First-principles data

LiGeTaWO8 in No. 113 / r²SCAN / bulk modulus 133 GPa
Fe6Co3Pd in No. 123 / r²SCAN / shear modulus 72 GPa / Young's modulus 192 GPa
SrAl2O4 in No. 4, (001) slab / r2SCAN+rVV10 / surface energy 1.44 J/m2
CuMg23Mo7ReN32 in Cm / r2SCANh / theoretical band gap 2.59 eV
wurtzite AlAs, Ge on the As site / the study of a defect (r2SCAN, against HSE06's band edges) / defect's formation energy in mid-gap, under the growth that favours it 0.33 eV
WO3 in No. 113 / r2SCAN+U / bulk modulus 147 GPa [experimental value: WO3 (P21/c): bulk modulus 27 GPa]
NaLiNi2Ga3 in R3m / r²SCAN / bulk modulus 46 GPa
ordered Fe3Sn0.5Ge0.5 in No. 187 / r²SCAN / largest atomic moment 2.75 μB / magnetisation 1.73 T / size of the spin polarisation at Fermi level 30 % / lead of parallel spins over the best other order 59 meV per magnetic atom
BaB5C2N2H3 in No. 36 / HSE / magnetic moment 0.00 μB/atom
(NH4)7Li(NH3)(IO4)8 in No. 1 / HSE06+D3 / magnetic moment 0.00 μB/atom
Ga3F8 in No. 139 / r²SCAN / formation energy -2.76 eV/atom
Mn4FeGe3 in No. 162, (10-12) slab / r²SCAN / surface energy 1.28 J/m2
Ba2NF in No. 166 / r2SCAN+rVV10 / density 5.68 g/cm³ / energy above competing phases -16 meV/atom / cohesive energy 4.56 eV/atom
Bi2O3 in No. 129 / r2SCAN+D4 / formation energy -1.22 eV/atom [experimental value: Bi2O3 (monoclinic, P21/c): formation enthalpy -574 kJ/mol (298 K)]
KTa3Si6N12 in P-62m / r2SCAN+rVV10 / density 5.69 g/cm³ / energy above competing phases 45 meV/atom / cohesive energy 6.39 eV/atom / states at Fermi level 0.17 per eV per atom
Zn2SeS in P-4m2 / r2SCAN+rVV10 / magnetic moment 0.00 μB/atom
AcTaO4 in No. 14, (120) slab / r²SCAN / surface energy 0.71 J/m2
Sc5Zr2Ta3Os10 in No. 139, (103) slab / r²SCAN / surface energy 3.01 J/m2
Li2Pr2Ge3 in No. 63 / r²SCAN / volume 21.0 Å³/atom [experimental value: volume 20.53 Å³/atom (200 K, diffraction)]
BeAl2GeAs4 in No. 121 / r²SCAN / bulk modulus 75 GPa
K2BaO2 in No. 164 / LDA / density 4.19 g/cm³ / energy above competing phases 38 meV/atom
CaBAsO5 in No. 14, (10-2) slab / r²SCAN / ionization potential 7.10 eV
CuAu7 in No. 139, (001) slab / r²SCAN / surface energy 0.97 J/m2
ScWC2 in No. 194, (10-12) slab / RPBE / adsorption energy of H by RPBE -0.69 eV